First-principles data

| compound | space group | case | method | remark | result | measured |
|---|---|---|---|---|---|---|
| (100)-oriented InPd2Sb surface | No. 31 | 3.9 Å film | DFT-r2SCAN | - | density of states N(E) averaged over approximately EF ± 0.2 eV 0.654 states/eV per atom | - |
| briartite (Cu2FeGeS4) | - | neutral Fe antisite on the Ge site (Fe_Ge), 32-atom cell | DFT-HSE06 | not the ground state | total spin magnetic moment of the cell 20 μ_B; maximum local spin moment 3.772 μ_B | - |
| L12 Pd3Fe | Pm-3m | (111) surface, 6.6 Å film | DFT-PBEsol | - | mean nearest-neighbour (NN) spacing 2.646 Å; z_max − z_min of the slab's atomic positions 4.408 Å; closest atom–atom distance 2.615 Å | - |
| (010)-oriented C5Ta4W surface | No. 71 | 6.6 Å film | DFT-PBE | - | workfunction 3.63 eV | - |
| LiMg2 | P63/mmc | (0001) surface, 7.6 Å film | r2SCAN+D3(BJ) | - | workfunction 3.87 eV | - |
| ordered GaTe0.5Se0.5 | No. 186 | nanosheet, 1 layer | HSE06@PBE | - | calculated band-gap energy 1.99 eV | GaTe0.5Se0.5 (alloy, monoclinic, C2/m): band gap = 1.8 eV (nanostructure, photoluminescence) |
| C2Ta3W | No. 156 | neutral C vacancy defect (v_C) (next to 3 Ta and 3 W), 24-atom cell | DFT-PBEsol | - | average outward displacement of the defect's nearest neighbors 0.002 Å; displacement d_max of the most displaced host atom 0.041 Å | - |
| Ga3Al2P5 | R3m | - | DFT-PBE | - | lattice constant a 3.895 Å; c lattice constant 47.68 Å; density 3.324 g cm⁻³; mean nearest-neighbour (NN) spacing 2.383 Å; closest atom–atom distance 2.382 Å | - |
| ordered InSb0.75As0.25 | No. 215 | neutral interstitial Cu atom (Cu_i), 32-atom cell, from the pure elements | AM05 | doubtful: it includes the strain energy of another functional's geometry | defect formation energy 1.15 eV | - |
| alpha-CaAlF5 | C2/c | Pb substituting for Al, 1 in 4 | r2SCAN0 | - | calculated largest spacing between adjacent energy levels near the Fermi level 4.712 eV; calculated HOMO-LUMO gap 2.387 eV; total spin magnetic moment of the cell 1 μ_B; maximum local spin moment 0.319 μ_B | - |
| PbSSnTe | No. 160 | - | DFT-PBEsol | - | atomic volume 28.0 Å^3/atom | - |
| Bi2O11Ti4 | No. 12 | substitutional P on the O site (P_O) (site 2 of 6), 9.09% P | LAK | - | calculated HOMO-LUMO gap 0.000 eV | - |
| (010)-oriented C3HfTa2 surface | No. 71 | 4.5 Å film | optB88-vdW | - | density of states N(E) averaged over approximately EF ± 0.2 eV 0.428 states/eV per atom | - |
| Ti2Nb3N5 | P-6m2 | - | PBE+SOC | - | density of states N(E) averaged over approximately EF ± 0.4 eV 0.440 states/eV per atom | - |
| K6Au2Si5Ge3 | Pm | - | PET-MAD-S 1.6 (machine-learned potential) | - | B0 23 GPa | - |
| (11-20)-oriented CoCuSn2 surface | No. 164 | 8.0 Å film | DFT (LDA) | doubtful: it includes the strain energy of another functional's geometry | surface energy σ 1.59 J m-2 | - |
| MnGe | P213 | - | DFT-PBE | - | magnetization M 0.99 Bohr magnetons per atom | saturation moment per atom = 0.95 μB (B20, in a saturating field, 5 K, approximate; field-induced technical saturation above about 13 T, helimagnet, magnetization curves) |
| Al2O3 | - | (0001) slab, about 11 Å thick | DFT-PBE | - | electron affinity 1.72 eV | - |
| Cu2In2S3Se | No. 5 | neutral Se antisite on the S site (Se_S) (site 2 of 2), 32-atom cell, from the pure elements | r2SCAN+D3(BJ)+SOC | doubtful: it includes the strain energy of another functional's geometry | defect formation energy 0.35 eV | - |
| CrGe2S2Se | No. 71 | - | SCAN | - | magnetization M 0.67 Bohr magnetons per atom | - |
| HfTiZr2O8 | I-42m | - | DFT-r2SCAN | - | lattice constant a 5.031 Å; c lattice constant 10.40 Å | - |
| CaMgTe2 | P3m1 | - | DFT-PBEsol | - | single-crystal elastic constant C33 43.64 GPa; single-crystal elastic constant C44 2.86 GPa; ν_VRH 0.426; polycrystalline longitudinal elastic wave velocity vl 3.227 km s⁻¹; transverse elastic wave velocity in the polycrystal 1.155 km s⁻¹; ΘD (elastic) 116.1 K | - |
| Zn6S5Se | P3m1 | In substituting for Zn (site 5 of 6), 1 in 18 | DFT-PBEsol | doubtful: the moment doesn't fit the electron count, so bands are partly filled on this k-mesh | total spin magnetic moment of the cell 0.875 μ_B; maximum local spin moment 0.216 μ_B | - |
| (001)-oriented ordered RuGe0.5Si0.5 surface | No. 4 | 14.3 Å film | DFT (LDA) | doubtful: it includes the strain energy of another functional's geometry | surface energy σ 2.67 J m-2 | - |